Within PW91, rhombohedral barium titanate [R3m, rhombohedral] is found to have a V/N of 13.5 Å³/atom. In the lab, it shows a volume of 12.84 Å³/atom (diffraction).

In5CuSe8 [P-42m, tetragonal] was studied in DFT (LDA), where its V/N equals 26.4 Å³/atom.

MoWS3Se [P3m1, trigonal] was studied in r2SCAN+rVV10, where its calculated energy band gap equals 0.75 eV.

Within DFT-PBE, Al4PN3 [P-43m, cubic] (cell parameters taken from Ga4PN3) is found to have a frequency of the lowest Γ-point optical mode (negative values denote imaginary frequencies) of 235.4 1/cm.